Simulation summary

LDA predicts that Cr<sub>2</sub>As (chromium arsenide) (P4/nmm) (remark: doubtful) has an electronic DOS in a window of about ±0.2 eV centered on the Fermi energy of 0.821 states/eV per atom, a spin polarization near E<sub>F</sub> of -35.29 % and a maximum local spin moment of 1.157 Bohr magnetons. When it is measured, the ordered moment is 0.4 μB (for Cr, neutron diffraction).